Formula  Symmetry  Case  measured  Functional  Result
YNbO4  P21  -3% biaxial strain in the (001) plane, other dimensions held  unstrained YNbO4 (C2/c): band gap = 4.1 eV (powder, absorption edge and luminescence excitation)  TPSS  computed band-gap energy 2.48 eV
trigonal tellurium  #152  -  band gap = 0.33 eV  r2SCAN+rVV10  computed band-gap energy 0.28 eV
cubic lead hafnium oxide  #221  -  PbHfO3 (Pbam): volume = 13.97 Å³/atom (diffraction)  SevenNet-0 (machine-learned potential)  atomic volume 14.4 Å^3/atom
rhombohedral SnSi6Ge7  #160  +2% uniaxial strain along [0001], other dimensions held  -  GGA-PBEsol  energy relative to the unstrained structure 4.195 meV per atom; axial stress under uniaxial loading (tensile positive) 3.078 GPa